According to r2SCAN0, Sb5O7I (P21/c) has a theoretical E_gap of 4.66 eV. As measured, it has an optical gap of 3.3 eV (2MC, single crystal, 298 K, optical absorption edge). At the CAM-B3LYP level, Sr2Si5N8 (Pmn21) (on the r2SCAN structure) shows a theoretical E_gap of 7.48 eV. Measurements on it find an optical gap of 4.4 eV (approximate, reflection spectrum). At the BEEF-vdW level, Td-tungsten(IV) telluride (remark: without LO-TO splitting) shows a highest-frequency Γ mode without LO–TO splitting of 230 1/cm. At the PET-OMat (a learned potential that was trained on PBE), at its own relaxed structure and not DFT's level, hexagonal dipraseodymium trioxide shows an average volume per atom of 16.1 Å³/atom. Experimentally, Pr2O3 (P321) has a volume of 15.40 Å³/atom (diffraction).